First-principles data

PbSnSTe (space group R3m), (11-20) surface, 6.6 Å film; DFT-PBE; calculated band gap 0.47 eV
trigonal ordered Ga0.25Al0.75As (11-20) (space group No. 164), 3.7 Å film; DFT-PBEsol; calculated band gap 0.00 eV [observed: bulk Ga0.25Al0.75As (alloy, F-43m): band gap 2.0 eV (300 K, indirect, Schottky barrier photoresponse)]
rhombohedral Co3Ge2S2 (space group No. 166); DFT-PBE; net magnetic moment 0.08 μB per atom
tetragonal TiVC2 (110) (space group No. 123), 12.6 Å film; DFT-PBEsol; work function 4.19 eV
orthorhombic VWMoSi6 (100) (space group No. 42), 4.5 Å film; DFT-PBE; work function 4.47 eV
α-GeSe (space group Pnma), sheet, 4 layers; PW91; electron affinity 3.67 eV [observed: GeSe (Pnma): electron affinity 4.27 eV (ionisation energy less the band gap)]
GaTaC2 (space group R3m), (11-20) surface, 5.2 Å film; DFT-PBE; mean distance to the nearest neighbour 1.993 Å; distance between the film's outermost nuclei 3.507 Å; shortest distance between two atoms 1.941 Å
monoclinic Ba3PbS4O12 (space group No. 6); SevenNet-l3i5 (machine-learned potential); volume 16.8 Å³ per atom
MgZnO2 (space group R-3m), F substituting for O, under -1.5% of biaxial strain in the (0001) plane ({111} on the underlying cubic axes), 1 in 26; SevenNet-0+D3(BJ) (machine-learned potential); substitution energy 1.24 eV
orthorhombic Fe3NiP2 (space group No. 31); WC (remark: doubtful: it includes the strain energy of another functional's geometry); formation energy -0.56 eV per atom
ThCr2Si2-type BaRu2As2 (space group I4/mmm), (101) surface, 4.0 Å film; DFT (r2SCAN) (remark: doubtful: it includes the strain energy of another functional's geometry); surface energy 1.29 J/m²
Li3SrGaTe4 (space group P-43m), neutral Ga-on-Te antisite, 36-atom cell; DFT-PBE; mean outward shift of the defect site's first shell of neighbours 0.531 Å; largest shift of a host atom 0.942 Å
PtNiSi2 (space group Pmn21), (100) surface, 5.3 Å film; PET-OMAD-S (machine-learned potential); surface energy 1.81 J/m²
monoclinic Fe2Ni3Al5 (010) (space group No. 12), 7.9 Å film; DFT-PBE (remark: doubtful: it includes the strain energy of another functional's geometry); surface energy 1.97 J/m²
rhombohedral ZrSiC2 (11-20) (space group No. 160), 9.9 Å film; DFT-PBE; surface energy 1.17 J/m²
trigonal ordered CdS0.75Se0.25 (11-20) (space group No. 156), 10.6 Å film; DFT (r2SCAN); ionization potential 6.20 eV
dhcp Co (0001) (space group No. 194), 6.0 Å film; DFT-PBE; work function 5.03 eV [observed: Co (hcp, P63/mmc): work function 5.1 eV ((0001) face, 300 K, photoemission)]
tetragonal FeCo2Ni (space group No. 123); DFT (LDA); density of states within about 0.2 eV of the Fermi level 1.206 states/eV per atom; mean Fermi velocity 2.745 10⁵ m/s; spin polarisation near the Fermi level -55.61 %; largest spin moment on one atom 2.330 μB
4H-SiC (10-10) (space group No. 186), 10.7 Å film, hydrogen-capped; PBE+D3; electron affinity 2.42 eV
trigonal CdZnSSe (11-20) (space group No. 156), 4.1 Å film; DFT-PBE; ionization potential 6.11 eV
orthorhombic ThNi (100) (space group No. 62), 6.9 Å film; DFT (r2SCAN); work function 2.61 eV
hexagonal TiMoN2 (space group No. 187), C-for-N substitution, 1 in 18; DFT (r2SCAN) (remark: doubtful: it includes the strain energy of another functional's geometry); substitution energy 1.37 eV
beta-GaAlO3 (100), 17.7 Å film; DFT-PBE; ionization potential 6.82 eV
TiNbCN (space group P4/mmm), (110) surface, 8.7 Å film; DFT (r2SCAN); work function 3.25 eV